Calculated properties

Formula  Symmetry  Method  Atomic volume [Å³/atom]  experimental value
La2Pd3Si5  Ibam  r2SCAN meta-GGA  18.1  -
Ge1 Te4 Zr1  Cmc2$_1$, No. 36  DFT (PBE)  32.2  volume 29.04 Å³/atom (150 K, diffraction)
Co1 F4 Na1  P1, No. 1  r²SCAN+U  12.7  -
Pb6Ge4Te5S5  Cm  DFT (PBE)  28.3  -
Cs3 O4 Pa1  C2, No. 5  r2SCAN meta-GGA  24.5  -
Fe3 Ni1 Si4  R3, No. 146  r2SCAN meta-GGA  10.8  -
Be1 F4 K1 Li1  P6$_3$, No. 173  r2SCAN meta-GGA  13.4  -
RbBeP  C2/m  r²SCAN+rVV10  24.2  -
Mn1 P2 Zn2  Fdd2, No. 43  r²SCAN+rVV10  18.1  -
Eu1 O4 Sb1  P2/c, No. 13  r2SCAN meta-GGA  13.2  -
F6 Ge1 K1 Li1  P31c, No. 159  HSEsol  14.6  -
Cl1 Hg2 Na1 O2  Cccm, No. 66  r²SCAN+rVV10  19.4  -